Computed values

Li2TiF6 (space group P-31m) by HSE06 hybrid DFT → calculated energy band gap 6.9 eV
orthorhombic ordered In0.8Al0.2P (space group No. 44) by r²SCAN-L → calculated energy band gap 1.2 eV; vs experiment: In0.8Al0.2P (P63mc): band gap = 1.8 eV (nanostructure, 300 K, broad cathodoluminescence peak assigned to the shell)
monoclinic K3TaSe3S (space group No. 8) by HSE06 hybrid DFT → calculated energy band gap 3.3 eV
monoclinic In4N2PSb (space group No. 8) by HSE06 hybrid DFT → calculated energy band gap 0.0 eV
cubic BaY3Pd (space group No. 221) by WC → calculated energy band gap 0.0 eV
trigonal MgZn2S2Te (space group No. 156), same cell size and shape as CdZn2S2Te by GW (G0W0@HSE06) → calculated energy band gap 1.9 eV
monoclinic Li2MgGeSe2S2 (space group No. 5) by GAM → calculated energy band gap 2.6 eV
tetragonal Bi2OS2 (space group No. 129), biaxial ε_∥ = +2%, (001) plane by r²SCAN+D3(BJ) → calculated energy band gap 1.1 eV; vs experiment: unstrained Bi2OS2 (tetragonal layered, CeOBiS2 type, P4/nmm): band gap = 0.99 eV (powder, diffuse reflectance)